Simulation summary

- Ca<sub>2</sub>GeO<sub>4</sub> (P2<sub>1</sub>/c, #14), at the lattice parameters of Ca<sub>2</sub>SiO<sub>4</sub>: MACE-MPA-0 (machine-learned potential) B<sub>0</sub> 101 GPa
- wurtzite InP (P6<sub>3</sub>mc, #186): PBEsol+D3(BJ) B<sub>0</sub> 69 GPa; vs measured: InP (F-43m): bulk modulus 71 GPa (from measured elastic constants)
- ordered Si<sub>0.5</sub>Ge<sub>0.5</sub> (P-3m1, #164), at the lattice parameters of SiSn: PBE B<sub>0</sub> 19 GPa
- RuNiSi<sub>2</sub> (Pmn2<sub>1</sub>, #31): PET-OMat-S (machine-learned potential) B<sub>0</sub> 190 GPa
- CdHgZnTe<sub>3</sub> (P3m1, #156): Stillinger-Weber (force field) B<sub>0</sub> 46 GPa
- alpha-cristobalite GeO2 (P41212): r²SCAN+SOC B<sub>0</sub> 21 GPa; vs measured: GeO2 (rutile, P42/mnm): bulk modulus 265 GPa (single crystal, isothermal, K' assumed 4, diamond anvil cell XRD)
- Ru<sub>3</sub>Ga (I4/mmm, #139): PET-OMat-S (machine-learned potential) B<sub>0</sub> 235 GPa
- ordered RuGe<sub>0.25</sub>Si<sub>0.75</sub> (R3, #146): PET-OMAD-S+D3(BJ) (machine-learned potential) B<sub>0</sub> 213 GPa
- BaSrSnTiO<sub>6</sub> (Pmm2, #25): LDA B<sub>0</sub> 165 GPa
- HfNb<sub>3</sub>CN<sub>3</sub> (Amm2, #38): PET-OMat-S (machine-learned potential) B<sub>0</sub> 260 GPa
- InGa2PBi2 (I-4m2): PET-MAD-S 1.6 (machine-learned potential) B<sub>0</sub> 45 GPa
- Hf2CrN3 (P-3m1): PET-OMat-S (machine-learned potential) (remark: not the ground state) B<sub>0</sub> 248 GPa
- MoRe (Pm-3m, #221): PBE B<sub>0</sub> 307 GPa
- B2 MgAg: PW91 B<sub>0</sub> 65 GPa; vs measured: bulk modulus 67.6 GPa (beta', single crystal, 150 K, from single-crystal elastic constants)
- A15 Mo3Ge (Pm-3n): r2SCAN B<sub>0</sub> 253 GPa
- SrAg<sub>2</sub>BiP (I4mm, #107): PET-OMat-S (machine-learned potential) B<sub>0</sub> 48 GPa
- In<sub>7</sub>AlP<sub>3</sub>Sb<sub>5</sub> (P3m1, #156): PET-OMat-S (machine-learned potential) B<sub>0</sub> 43 GPa
- Cu<sub>2</sub>ZnSnO<sub>4</sub> (P-3m1, #164): SevenNet-l3i5 (machine-learned potential) B<sub>0</sub> 110 GPa
- Ti (Fm-3m): LDA B<sub>0</sub> 122 GPa; vs measured: Ti (P63/mmc): bulk modulus 109.4 GPa (isothermal, piston-cylinder compression)
- Fe3Al (Fm-3m): LDA B<sub>0</sub> 204 GPa; vs measured: bulk modulus 147 GPa (sound velocities)
- hexagonal ZnS: PET-OMAD-S (machine-learned potential) B<sub>0</sub> 75 GPa; vs measured: bulk modulus 80 GPa (energy-dispersive x-ray diffraction in a diamond anvil cell)
- RuNiGe<sub>2</sub> (P4/mmm, #123): SevenNet-l3i5 (machine-learned potential) B<sub>0</sub> 166 GPa
- Fe2MnNiB4 (Pm): MACE-MPA-0 (machine-learned potential) B<sub>0</sub> 219 GPa
- In3Ga3PSb5 (Cm): PET-OMAD-S (machine-learned potential) B<sub>0</sub> 48 GPa